BEEF-vdW gives NaCaLuH6 [P-6] (+1.6% biaxial strain in the (11-20) plane) a calculated electronic band gap of 3.4 eV.
HSE06+D3 gives PNO2F6 [C2/m] (-1% biaxial strain in the (001) plane) a calculated electronic band gap of 5.7 eV.
In the lab, Cd0.2Zn0.8Se (alloy, zincblende, F-43m) shows a band gap of 2.37 eV (film, 300 K, spectroscopic ellipsometry). TASK gives ordered Cd0.2Zn0.8Se [I-4m2] a calculated electronic band gap of 2.5 eV.
SCAN gives TlZn2I5 [C2] a calculated electronic band gap of 3.4 eV.
DFT-HSE06 gives C14H26NiO6 [P-1] a calculated electronic band gap of 4.1 eV.
HSEsol predicts that Sr3TiGeO7 [I4mm] has a calculated electronic band gap of 3.5 eV.
DFT-HSE06 gives TiIr2Ga [I4/mmm] (-3% uniaxial strain along [001], other dimensions held) a calculated electronic band gap of 0.0 eV.
DFT-PBEsol predicts that NaLaTi2O6 [P4/mmm] (on the lattice of NaLaSn2O6) has a calculated electronic band gap of 1.6 eV.